rhombohedral Al3NiTa2 (R-3m)
functional: DFT-PBEsol
volume: 14 Å³ per atom

tetragonal Pt2RhTa3 (P4/mmm)
functional: DFT-HSE06
volume: 16 Å³ per atom

KNa2Sb (Fm-3m)
functional: DFT-PBEsol
volume: 28 Å³ per atom

cubic FeRuTaSc (F-43m)
functional: DFT-PBEsol
volume: 15 Å³ per atom

InGa5Al2As8 (C2)
functional: DFT-r2SCAN
volume: 23 Å³ per atom

monoclinic Mg2Ba3As4 (C2/m)
functional: DFT-PBEsol
volume: 29 Å³ per atom

tetragonal MoTi4HfSi4 (P4/m)
functional: mBEEF
volume: 15 Å³ per atom

monoclinic Ba2SiO4 (P21/m)
functional: DFT-PBEsol
volume: 17 Å³ per atom
measured: Ba2SiO4 (Pnma): volume 15.84 Å³/atom (diffraction)

cubic Ba4O3 (P-43m)
functional: DFT-PBEsol
volume: 31 Å³ per atom

BaBiBO4 (C2/m)
functional: DFT-r2SCAN
volume: 16 Å³ per atom

hexagonal ScSe (P-6m2)
functional: DFT-r2SCAN
volume: 21 Å³ per atom
measured: ScSe (Fm-3m): volume 20.09 Å³/atom (diffraction)

orthorhombic Pb2SiO4 (Pnma)
functional: MACE-MPA-0 (machine-learned potential)
volume: 16 Å³ per atom
measured: Pb2SiO4 (C2): volume 16.01 Å³/atom (diffraction)